First-principles data

At the PBEsol level, AgTiCo6C2 (P4/mmm) shows a formation energy of -0.1 eV per atom.
At the MACE-MPA-0 (machine-learned potential) level, CuNi2 (I4/mmm) ((001) plane strained biaxially by -1%) shows a volume of 11 Å³ per atom.
According to MS2, body-centered cubic Nb has a density of states within about 0.2 eV of the Fermi level of 1.506 states/eV per atom and a mean Fermi velocity of 5.655 10⁵ m/s.
According to TPSS, PbSiSe3 (R3m) has a density of states within about 0.2 eV of the Fermi level of 0.227 states/eV per atom.
At the PBE level, PdSrO2 (P4/mmm) (remark: doubtful) shows a density of states within about 0.2 eV of the Fermi level of 0.490 states/eV per atom.
At the PBEsol level, Ge7Si3 (R3m) (remark: doubtful: it includes the strain energy of another functional's geometry) shows a formation energy of 0.0 eV per atom.
According to SCAN, TiHfN (Cmmm) (-1.5% strain applied along the [100] axis) has a density of states within about 0.2 eV of the Fermi level of 0.437 states/eV per atom.
At the PBE level, Zr3TiO8 (I-42m) (-0.75% biaxial strain in the (001) plane) shows a hole mass (harmonic mean over directions) of 1.692 m_e, an energy relative to the unstrained cell of 1.913 meV/atom and a mean in-plane stress, positive in tension of -3.620 GPa.
According to r2SCAN, AgCo (P-6m2) (-3% strain applied along the [11-20] axis) has a net magnetic moment of 0.9 μB per atom.
At the HSE06@PBE level, Zn4S2SeTe (P3m1) (P3m1-type order, 40% pairs of dissimilar atoms) shows a theoretical band gap of 1.0 eV.
According to PBE+D3(BJ), SnVSe4 (P-3m1) (spin-polarized, FM) has a lattice constant a of 3.650 Å, a lattice constant c of 11.64 Å, a density of 6.004 g/cm³ and a mean distance to the nearest neighbour of 2.613 Å.
According to PET-OMat-S (machine-learned potential), Cr2O3 (R-3c) (+0.5% biaxial strain in the (0001) plane) has an energy relative to the unstrained cell of 0.571 meV/atom and a mean in-plane stress, positive in tension of 1.772 GPa.
At the PET-OMat-S (machine-learned potential) level, FeAgP (P-62m) shows a formation energy of 0.3 eV per atom.
At the PBEsol level, TiHfSr2O6 (Pmm2) (+1% strain applied along the [010] axis) shows an energy relative to the unstrained cell of 1.045 meV/atom and a uniaxial stress, positive in tension of 2.770 GPa.
At the LDA level, Ga2AlN3 (P63mc) shows a mean electron effective mass of 0.22 electron masses.
At the PBE+D3(BJ) level, CuCl2 (Fm-3m) shows a density of states within about 0.2 eV of the Fermi level of 1.566 states/eV per atom, a mean Fermi velocity of 1.695 10⁵ m/s and an energy relative to the R-3m structure of 382.4 meV/atom.
At the RPBE level, B8N7P (Cm) (+1.6% uniaxial strain along [100], other dimensions held) shows a theoretical smallest direct gap of 0.846 eV.
According to HSE06@PBE, SnZnHgS4 (I-4) (under uniaxial strain of -4.5% in the [110] direction, other dimensions fixed) has a theoretical band gap of 2.1 eV.
At the PBE level, Mo6Cu7 (R-3m) (+3% biaxial strain in the (0001) plane) shows a density of states within about 0.4 eV of the Fermi level of 0.838 states/eV per atom.
According to SCAN, Sn4Cu2AuCo (P3m1) has a density of states within about 0.2 eV of the Fermi level of 0.369 states/eV per atom.
At the PBE+U level, Ag3NiB3O7 (P-1) shows a largest spin moment on one atom of 1.800 μB.
According to SevenNet-0 (machine-learned potential), Cu3Ga (Pm-3m) has a lowest optical phonon at the zone centre (negative if imaginary) of 114.8 cm⁻¹.
At the GFN1-xTB (tight binding) level, GeSi2N4 (Pm) (+1% strain applied along the [010] axis) shows a theoretical smallest direct gap of 3.943 eV.
According to PBE0@PBE, SnHfCl8 (P2) (-4.5% strain applied along the [100] axis) has a theoretical smallest direct gap of 4.666 eV.
According to PBEsol, MoW3Se6Te2 (Pmm2) (under uniaxial strain of +2% in the [001] direction, other dimensions fixed) (remark: doubtful: the k-points may have missed a band edge, or a crossing of bands) has a mean electron effective mass of 0.63 electron masses.
At the PBE+U level, Co5Cr4Na3O16 (P1) shows a lattice constant a of 5.931 Å, a lattice constant b of 5.951 Å and a lattice constant c of 8.539 Å.
At the MACE-MPA-0 (machine-learned potential) level, InCuNi (P3m1) (remark: without LO-TO splitting) shows a highest zone-center phonon frequency of 191 cm⁻¹.
According to PBEsol, CoNiGeS4 (Cm) has a mean distance from the Ge site to its 6 nearest neighbours of 2.414 Å.
As measured, TaLiO3 (hexagonal, R3c) has a formation enthalpy of -2.9418 eV/atom (298 K). At the PW91 level, TaLiO3 (Cmcm) shows a formation energy of -2.7 eV per atom.
According to PBE, Pb3ZrS4Se4 (P3m1) (keeping the ZrSn3S4Se4 lattice) has a density of states within about 0.4 eV of the Fermi level of 0.365 states/eV per atom.
In the lab, ZnS (P63mc) shows a volume of 19.81 Å³/atom (4-layer polytype, diffraction). According to r2SCAN, 4H-ZnS (initialized in form 2 of P63mc) has a volume of 20 Å³ per atom.
At the PBEsol level, AlGaCu2Se4 (I-4) shows a lattice constant a of 5.569 Å, a lattice constant c of 11.05 Å, a density of 5.227 g/cm³, a mean distance to the nearest neighbour of 2.397 Å, a shortest distance from Cu to its first shell of neighbours of 2.389 Å and a longest distance from Cu to its first shell of neighbours of 2.390 Å.